Calculated properties

SevenNet-l3i5 (machine-learned potential) run on intermetallic Co2Pt3Ni2 [R3m] finished: elastic tensor component C11 = 270.3 GPa, elastic tensor component C12 = 170.7 GPa, elastic tensor component C13 = 136.3 GPa, elastic tensor component C33 = 215.2 GPa, elastic tensor component C44 = -22.73 GPa
HSEsol run on BiSH [P3m1] (remark: doubtful: the gap is so narrow that the bands may be crossed or inverted) finished: theoretical minimum direct band gap = 1.509 eV
MACE-MPA-0 (machine-learned potential) run on Ti4N [Cmce] finished: lowest optical phonon frequency at Γ (imaginary shown as negative) = 70.19 cm⁻¹
HSE run on ZrSeTe [I2_12_12_1] finished: average volume per atom = 38.8 Å³ per atom
HSE run on orthorhombic beryllium silicon nitride [Pna2_1], (001)-plane biaxial strain: -0.75% finished: average volume per atom = 8.2 Å³ per atom; vs measured: unstrained BeSiN2 (Pna21): volume 8.36 Å³/atom (diffraction)
LAK run on intermetallic Ni2Al3 [P6_3/mmc], P = 6 GPa finished: near-Fermi-level density of states (DOS, window half-width ≈ 0.2 eV) = 0.421 states/eV per atom
MS-PBEl run on TiCo2PtSi5 (titanium cobalt platinum silicide) [P3m1] finished: near-Fermi-level density of states (DOS, window half-width ≈ 0.2 eV) = 0.433 states/eV per atom
r²SCAN run on intermetallic MnNi5 [P-62m], -2.25% (0001) biaxial strain, out-of-plane dimension fixed finished: near-Fermi-level density of states (DOS, window half-width ≈ 0.2 eV) = 0.924 states/eV per atom, near-EF spin polarization = -67.77 %, largest on-site spin moment = 3.480 Bohr magnetons
PBEsol+DMFT run on La3Ni2N6 (lanthanum nickel nitride) [I4/mmm], P = 3 GPa finished: maximum dynamically screened moment of a d shell in the paramagnetic state = 0.036 Bohr magnetons, largest equal-time local magnetic moment of any d shell = 1.106 Bohr magnetons, effective mass enhancement = 1.035
GGA-PBEsol run on intermetallic NiCo4Pd [P3m1] finished: E_form = 0.06 eV per atom
GGA-PBEsol run on Y2Pt4ZnGa3 [P-4m2], -2.4% uniaxial strain along [110] finished: average volume per atom = 17.7 Å³ per atom
HSE12s run on alpha-ferric oxide [R-3c] finished: magnetization M = 2.00 μB per atom; vs measured: saturation moment per atom 0.002 μB (α (hematite), in a saturating field, along perpendicular to [111], weak ferromagnetic moment of canted antiferromagnet)
MACE-MPA-0 (machine-learned potential) run on intermetallic HfPtIn [P-62m] finished: E_form = -0.73 eV per atom
MACE-MPA-0 (machine-learned potential) run on dimanganese boride [I4/mcm], (001)-plane biaxial strain: +1.5% finished: average volume per atom = 9.0 Å³ per atom; vs measured: unstrained Mn2B (I4/mcm): volume 9.29 Å³/atom (diffraction)
HSE run on ordered In0.75Ga0.25As [Amm2], (001)-plane biaxial strain: +4.5% finished: average volume per atom = 29.9 Å³ per atom
r²SCAN-L run on Hf2Ta3As4 [Cm] (remark: doubtful: it includes the strain energy of another functional's geometry) finished: E_form = -0.56 eV per atom